DFT results

With HSEsol, we obtain for a (010) slab of Rb2NaMnO4 (P2_1/m) (8.9-Å-thick slab) an ionization potential (IP) of 5.32 eV.

Calculations on substitutional scandium on the yttrium site (ScY) in YCuSi (P6_3/mmc) (on 1 of 8 sublattice sites) with DFT-HSE06 yield a density of states N(E) averaged over approximately E_F ± 0.4 eV of 0.268 states/eV per atom.

With MS-B86bl, we obtain for a (100) slab of MgYAl4 (Immm) (6.7-Å-thick slab) a work function Φ of 4.01 eV.

Calculations on beta-BiI (C2/m) with rev-vdW-DF2 yield a calculated largest E_g near the Fermi energy of 0.591 eV and a calculated occupied-unoccupied gap of 0.591 eV. In experiments on it, the band gap is 0.09 eV (ARPES).

With DFT (LDA), we obtain for a (100) slab of La4Sn2O (I4/mmm) (7.2-Å-thick slab) a calculated band gap of 0.00 eV.

Calculations on MgB2F8 (C2/m) with r2SCAN+D3(BJ) yield a calculated band gap of 9.30 eV.

With DFT-HSE06, we obtain for substitutional silicon on the oxygen site (SiO) (site 5 of 5) in Y2GeO5 (C2/c) (on 1 of 20 sublattice sites) an energy of substitution of 7.73 eV.

With PBEsol+D3(BJ), we obtain for a (100) slab of Cd3Hg2SeTe4 (Imm2) (4.6-Å-thick slab) a calculated band gap of 1.75 eV.